- TiHfCN (R3m), +0.75% shear strain between [1-100] and [0001]: DFT-PBEsol mean distance to the nearest neighbour 2.178 Å, shortest distance from Ti to its first shell of neighbours 2.153 Å, longest distance from Ti to its first shell of neighbours 2.196 Å
- WMoS₄ (P-6m2), at 6 GPa: DFT (LDA) computed band gap 0.44 eV; vs experiment: WMoS4 (alloy, P63/mmc) at ambient pressure: band gap 1.4 eV (photoluminescence at ambient conditions)
- Pb2SnHfO6 (R3m), -1.5% uniaxial strain along [11-20]: HSE06@PBE (remark: doubtful: the step to a band edge, which was taken from another method's bands, may not hold here) computed smallest direct gap 4.501 eV
- 4H-SiC (P63mc), started as P63mc: PET-OMat-S (machine-learned potential) energy relative to the P3m1 structure 0.71 meV/atom
- TiVP₂ (Imm2), +2.4% biaxial strain in the (010) plane: DFT-PBEsol (remark: doubtful: the smearing may have much effect on the result) net magnetic moment 0.00 μB/atom
- RbV₃F₁₀ (Pmma): DFT-r2SCAN net magnetic moment 0.00 μB/atom
- Ga₄As₃N (P-43m): DFT-PBE volume 20.3 Å³/atom
- InGaAl₂P₄ (P3m1), +3% biaxial strain in the (0001) plane: PET-OMat-S (machine-learned potential) volume 23.2 Å³/atom
- GaAlP₂ (P3m1): PET-MAD-S 1.6+D3(BJ) (machine-learned potential) shear modulus (Hill average) 49.42 GPa, Young's modulus (Hill average) 123.8 GPa, elastic constant C11 154.5 GPa, elastic constant C12 54.80 GPa, elastic constant C13 36.84 GPa, elastic constant C33 183.7 GPa
- NaNiOF₂ (P-1): PBE+U largest spin moment on one atom 2.140 μB
- KBaTi₂O₆ (P4/mmm), +2.4% biaxial strain in the (001) plane, other dimensions held: DFT (LDA) mean distance to the nearest neighbour 2.138 Å, shortest distance from K to its first shell of neighbours 2.817 Å, longest distance from K to its first shell of neighbours 2.832 Å
- Si₂C₃ (I-4m2), +2.4% uniaxial strain along [001]: DFT-PBEsol lowest optical phonon at the zone centre (negative if imaginary) 219.3 cm⁻¹
- ZrSi₃O₈ (C2), +4.5% shear strain between [010] and [100]: mBJ computed smallest direct gap 6.784 eV
- GaAlPSb (Pmm2), on the lattice of GaAlAsSb: DFT-PBEsol shear modulus (Hill average) 35.76 GPa, Young's modulus (Hill average) 86.78 GPa, Poisson's ratio (Hill average) 0.213, longitudinal speed of sound in a polycrystal 4.937 km/s, transverse speed of sound in a polycrystal 2.980 km/s
- Mn4Se3Te (Pmm2), -1.2% uniaxial strain along [100]: optB88-vdW+U largest spin moment on one atom 4.428 μB
- BaPbNiO₃ (Imm2), at 2.5 GPa: DFT-PBEsol volume 15.1 Å³/atom
- Li2Hg2Sn2Sb3As (Fmm2): DFT-r2SCAN density of states within about 0.2 eV of the Fermi level 0.193 states/eV per atom
- orthorhombic La₂Ti₂O₇ (Cmc2₁), -1% biaxial strain in the (010) plane: DFT-PBEsol volume 12.3 Å³/atom; vs experiment: unstrained La2Ti2O7 (P21): volume 12.65 Å³/atom (diffraction)
- SnMoSe2Te2 (P-6m2): DFT-PBEsol (remark: doubtful: it includes the strain energy of another functional's geometry) formation energy -0.30 eV/atom
- Sb₈Se₃Te (P3m1), -1.2% biaxial strain in the (0001) plane: DFT-PBEsol energy relative to the unstrained cell 1.683 meV/atom, mean in-plane stress, positive in tension -0.893 GPa
- AgTaO₃ (R-3c), +1.5% uniaxial strain along [0001]: DFT-PBEsol (remark: without LO-TO splitting) highest zone-center phonon frequency 897 cm-1
- InGa₃Al₂P₆ (Cm): DFT-PBE mean distance from the P site to its 4 nearest neighbours 2.418 Å
- InGaAlSb₃ (P1), P1 order with 62% unlike pairs: PET-OMAD-S (machine-learned potential) shear modulus (Hill average) 23.69 GPa, Young's modulus (Hill average) 60.60 GPa, highest zone-centre vibration of the computed cell 302.5 cm⁻¹, energy relative to the Cm order 0.317 meV/atom, Poisson's ratio (Hill average) 0.279, Vickers hardness (empirical estimate) 3.577 GPa
- NbW₃C₂N₂ (Pmm2), +2% biaxial strain in the (001) plane, other dimensions held: PET-OMat-S (machine-learned potential) energy relative to the unstrained cell 22.95 meV/atom, mean in-plane stress, positive in tension 16.51 GPa
- K₅LiS₃ (P-62m): DFT-r2SCAN mean electron effective mass 0.39 m_e
- YSc2InN4 (I4/mmm), -2.4% uniaxial strain along [110]: DFT-PBE computed smallest direct gap 0.618 eV
- SnH (P42/mmc): PET-OMAD-S (machine-learned potential) (remark: doubtful: it relaxed to a cell whose proportions differ from the given one's by over 8%) lowest optical phonon at the zone centre (negative if imaginary) -408.7 cm⁻¹
- NiAs-type PtSn (P63/mmc): DFT-r2SCAN volume 20.2 Å³/atom; vs experiment: volume 19.81 Å³/atom (diffraction)
- BaSe (Fm-3m), on the lattice of BaS: DFT (LDA) mean distance to the nearest neighbour 3.153 Å, mean distance from the Se site to its 6 nearest neighbours 3.153 Å
- 1T-SnSe₂ (P-3m1), -0.5% biaxial strain in the (0001) plane: GW (G0W0@LDA) computed smallest direct gap 1.347 eV; vs experiment: unstrained SnSe2 (CdI2 type (C6), P-3m1): smallest direct gap 1.62 eV (direct transition, optical absorption)
- B1 MgO: PBE+U volume 9.6 Å³/atom; vs experiment: volume 9.31 Å³/atom (296 K, diffraction)
- TiO2(B) (C2/m), +2.4% uniaxial strain along [010]: GFN1-xTB (tight binding) volume 10.7 Å³/atom; vs experiment: unstrained TiO2 (P42/mnm): volume 10.41 Å³/atom (diffraction)